Calculated properties

Q: What does PBEsol give for L12 NbRh3?
A: The density of states within about 0.2 eV of the Fermi level is 0.550 states/eV per atom, the mean Fermi velocity is 5.323 10⁵ m/s, the shear modulus (Hill average) is 167.3 GPa, the Young's modulus (Hill average) is 419.5 GPa, the elastic constant C11 is 450.5 GPa and the elastic constant C12 is 200.6 GPa.

Q: What does PBE+rVV10L give for TaVN2 in Pmm2 (lattice parameters set to TaNbN2 values)?
A: The density of states within about 0.2 eV of the Fermi level is 0.096 states/eV per atom.

Task: estimate the PBEsol result for sudburyite (PdSb) in P63/mmc (+3% biaxial strain in the (0001) plane).
Answer: density of states within about 0.2 eV of the Fermi level 0.518 states/eV per atom, mean Fermi velocity 7.370 10⁵ m/s, Drude plasma energy (mean over directions) 6.716 eV, Drude plasma energy (in the basal plane) 6.936 eV, Drude plasma energy (along c) 6.253 eV and resistivity times mean free path, ρλ (mean over directions) 9.728 10⁻¹⁶ Ω m²

Task: estimate the BLYP result for MoAg2 in Immm.
Answer: density of states within about 0.2 eV of the Fermi level 0.999 states/eV per atom, mean Fermi velocity 3.025 10⁵ m/s, spin polarisation near the Fermi level 30.38 % and largest spin moment on one atom 0.588 μB

Task: estimate the PBEsol result for MoVC2 in P-3m1.
Answer: density of states within about 0.2 eV of the Fermi level 0.718 states/eV per atom, mean Fermi velocity 3.154 10⁵ m/s, Drude plasma energy (mean over directions) 5.049 eV, Drude plasma energy (in the basal plane) 5.058 eV, Drude plasma energy (along c) 5.033 eV and resistivity times mean free path, ρλ (mean over directions) 7.266 10⁻¹⁶ Ω m²

Task: estimate the PBEsol result for NaPb3 in Pm-3m.
Answer: density of states within about 0.2 eV of the Fermi level 0.505 states/eV per atom, shear modulus (Hill average) 13.35 GPa, Young's modulus (Hill average) 35.91 GPa, elastic constant C11 50.69 GPa, elastic constant C12 32.72 GPa and elastic constant C44 17.40 GPa

Q: What does WC give for NaPb in P4/mmm?
A: The density of states within about 0.2 eV of the Fermi level is 0.443 states/eV per atom and the mean Fermi velocity is 10.65 10⁵ m/s.

Q: What does PW91 give for TiSi in Fm-3m?
A: The density of states within about 0.2 eV of the Fermi level is 0.299 states/eV per atom and the mean Fermi velocity is 3.415 10⁵ m/s.

Q: What does r2SCAN give for NbRu2 in I4/mmm (on the lattice of MoRu2)?
A: The density of states within about 0.2 eV of the Fermi level is 0.820 states/eV per atom, the mean Fermi velocity is 4.362 10⁵ m/s, the Drude plasma energy (mean over directions) is 6.166 eV, the Drude plasma energy (in the basal plane) is 7.026 eV, the Drude plasma energy (along c) is 3.914 eV and the resistivity times mean free path, ρλ (mean over directions) is 7.224 10⁻¹⁶ Ω m².

Q: What does PBEsol give for TaRhAl2 in P4/mmm (lattice parameters set to TaRhCo2 values)?
A: The density of states within about 0.2 eV of the Fermi level is 0.461 states/eV per atom, the mean Fermi velocity is 5.470 10⁵ m/s, the Drude plasma energy (mean over directions) is 6.057 eV, the Drude plasma energy (in the basal plane) is 6.687 eV, the Drude plasma energy (along c) is 4.541 eV and the resistivity times mean free path, ρλ (mean over directions) is 9.582 10⁻¹⁶ Ω m².

Q: What does r2SCAN give for AlB2-type MgB2 in P6/mmm?
A: The density of states within about 0.2 eV of the Fermi level is 0.218 states/eV per atom, the mean Fermi velocity is 8.698 10⁵ m/s, the Drude plasma energy (mean over directions) is 7.116 eV, the Drude plasma energy (in the basal plane) is 7.294 eV, the Drude plasma energy (along c) is 6.746 eV and the resistivity times mean free path, ρλ (mean over directions) is 9.253 10⁻¹⁶ Ω m².
Experimentally, it has a plasma energy of 6.3 eV (roughly, along c, from the spectral weight below 1.7 eV, at room temperature, by ellipsometry and reflectivity, on a single crystal) and a plasma energy of 6.3 eV (in the basal plane, 295 K, ellipsometry and reflectivity).

Task: estimate the PBEsol result for alpha-ThSi2-type LaSi2.
Answer: density of states within about 0.2 eV of the Fermi level 0.515 states/eV per atom, Drude plasma energy (mean over directions) 5.286 eV, Drude plasma energy (in the basal plane) 5.285 eV, Drude plasma energy (along c) 5.287 eV, resistivity times mean free path, ρλ (mean over directions) 12.09 10⁻¹⁶ Ω m² and resistivity times mean free path, ρλ (in the basal plane) 12.28 10⁻¹⁶ Ω m²

Task: estimate the PBE result for NiAs-type IrSn in P63/mmc ((0001) biaxial strain, ε = +0.8%).
Answer: density of states within about 0.2 eV of the Fermi level 0.429 states/eV per atom, mean Fermi velocity 7.350 10⁵ m/s, energy relative to the unstrained cell 1.655 meV/atom and mean in-plane stress, positive in tension 1.796 GPa

Task: estimate the PBE result for fluorite-type LuH2.
Answer: density of states within about 0.2 eV of the Fermi level 0.193 states/eV per atom and mean Fermi velocity 7.219 10⁵ m/s

Task: estimate the optB88-vdW result for body-centered cubic Li.
Answer: density of states within about 0.2 eV of the Fermi level 0.481 states/eV per atom, mean Fermi velocity 8.336 10⁵ m/s, Drude plasma energy (mean over directions) 6.718 eV and resistivity times mean free path, ρλ (mean over directions) 9.386 10⁻¹⁶ Ω m²
Experimentally, Li (Im-3m) has a plasma energy of 6.4 eV (Drude fit to optical data).

Task: estimate the PBEsol result for CaNiF3 in Pm-3m.
Answer: density of states within about 0.2 eV of the Fermi level 0.384 states/eV per atom, spin polarisation near the Fermi level -80.07 % and largest spin moment on one atom 1.112 μB

Task: estimate the PBEsol result for WC-type MoP (-0.75% axial strain in the [1-100] direction).
Answer: density of states within about 0.2 eV of the Fermi level 0.379 states/eV per atom, mean Fermi velocity 6.358 10⁵ m/s, Drude plasma energy (mean over directions) 5.588 eV, resistivity times mean free path, ρλ (mean over directions) 10.96 10⁻¹⁶ Ω m², energy relative to the unstrained cell 0.737 meV/atom and uniaxial stress, positive in tension -2.221 GPa

Q: What does LDA give for CaF2-type PtGa2?
A: The density of states within about 0.2 eV of the Fermi level is 0.373 states/eV per atom and the mean Fermi velocity is 10.71 10⁵ m/s.

Q: What does LDA give for WB in P-6m2?
A: The density of states within about 0.2 eV of the Fermi level is 0.835 states/eV per atom and the mean Fermi velocity is 4.372 10⁵ m/s.

Q: What does PBE give for Ta2CoNi in Pmmm (lattice parameters set to W2CoNi values)?
A: The density of states within about 0.2 eV of the Fermi level is 0.825 states/eV per atom and the mean Fermi velocity is 4.360 10⁵ m/s.

Task: estimate the r2SCAN result for ScCu2 in I4/mmm.
Answer: density of states within about 0.2 eV of the Fermi level 0.354 states/eV per atom and mean Fermi velocity 5.340 10⁵ m/s

Q: What does revPBE give for Sn in Fm-3m?
A: The density of states within about 0.2 eV of the Fermi level is 0.530 states/eV per atom and the mean Fermi velocity is 15.10 10⁵ m/s.

Q: What does PW91 give for tetragonal Pt2Si (ε_biax = +3% in the (001) plane, all other strains zero)?
A: The density of states within about 0.2 eV of the Fermi level is 0.355 states/eV per atom and the mean Fermi velocity is 7.805 10⁵ m/s.

Q: What does r2SCAN give for CsCl-type LaZn in Pm-3m?
A: The density of states within about 0.2 eV of the Fermi level is 1.004 states/eV per atom, the mean Fermi velocity is 4.145 10⁵ m/s, the Drude plasma energy (mean over directions) is 4.733 eV and the resistivity times mean free path, ρλ (mean over directions) is 12.20 10⁻¹⁶ Ω m².